Computed values

In4As2NP (space group Cm) / PBEsol / mean atomic volume: 23.8 A^3/atom
tetragonal LaAg2Si2 (space group I4/mmm, #139) / HSE06 / mean atomic volume: 19.8 A^3/atom; vs observed: volume = 19.63 Å³/atom (diffraction)
orthorhombic YInS3 (space group Cmc2_1, #36) / HSE06+D3(BJ) / mean atomic volume: 24.8 A^3/atom
rhombohedral CsRb2BiF6 (space group R3, #146), -1% biaxial strain parallel to (0001) / HSEsol / mean atomic volume: 22.9 A^3/atom